- intermetallic NiAu3In8 [Pm-3m, no. 221]: PET-OMAD-S (machine-learned potential) shear modulus (Hill average) 23.24 GPa, Young's modulus (Hill average) 63.00 GPa, highest zone-centre vibration of the computed cell 178.3 cm⁻¹, energy of mixing from AuIn2 and NiIn2 in the Fm-3m structure -1.492 meV/atom, Poisson's ratio (Hill average) 0.355, longitudinal speed of sound in a polycrystal 3.251 km/s
- magnesium silver gallium selenide MgAgGaSe3 [Cm, no. 8]: PBEsol shear modulus (Hill average) 14.95 GPa, Young's modulus (Hill average) 41.08 GPa, Poisson's ratio (Hill average) 0.374, longitudinal speed of sound in a polycrystal 3.907 km/s, transverse speed of sound in a polycrystal 1.754 km/s
- NaGaAsH [P3m1, no. 156]: PET-OMAD-S (machine-learned potential) shear modulus (Hill average) 24.72 GPa, Young's modulus (Hill average) 59.58 GPa, elastic constant C11 92.89 GPa, elastic constant C12 26.65 GPa, elastic constant C13 11.96 GPa, elastic constant C33 42.87 GPa
- CaCu2P [I-4m2]: PET-OMat-S (machine-learned potential) shear modulus (Hill average) 29.64 GPa, Young's modulus (Hill average) 78.31 GPa, Poisson's ratio (Hill average) 0.321
- sphalerite-type cadmium selenide: PET-OMAD-S (machine-learned potential) shear modulus (Hill average) 14.65 GPa, Young's modulus (Hill average) 40.13 GPa, elastic constant C11 62.15 GPa, elastic constant C12 45.66 GPa, elastic constant C44 21.52 GPa, highest zone-centre vibration of the computed cell 181.4 cm⁻¹ [observed: CdSe (F-43m): Young's modulus 53 GPa (film, on GaSb (211)B substrate, nanoindentation); CdSe (P63mc): shear modulus 15.3 GPa]
- InGa3AlAs5 [Imm2]: PET-OMat-S (machine-learned potential) shear modulus (Hill average) 33.85 GPa, Young's modulus (Hill average) 84.90 GPa, Poisson's ratio (Hill average) 0.254, Vickers hardness (empirical estimate) 5.111 GPa, longitudinal speed of sound in a polycrystal 4.604 km/s, transverse speed of sound in a polycrystal 2.643 km/s
- Ca2AuO2Br [R-3m]: SevenNet-0 (machine-learned potential) shear modulus (Hill average) 21.01 GPa, Young's modulus (Hill average) 56.20 GPa, elastic constant C11 89.16 GPa, elastic constant C12 40.77 GPa, elastic constant C13 35.46 GPa, elastic constant C33 119.0 GPa
- intermetallic FeMnNi [I4mm, no. 107]: MACE-MPA-0 (machine-learned potential) shear modulus (Hill average) 75.05 GPa, Young's modulus (Hill average) 184.2 GPa, elastic constant C11 234.7 GPa, elastic constant C12 9.89 GPa, elastic constant C13 86.71 GPa, elastic constant C33 177.2 GPa [observed: FeMnNi (alloy, Fm-3m): shear modulus 76.1 GPa (293 K)]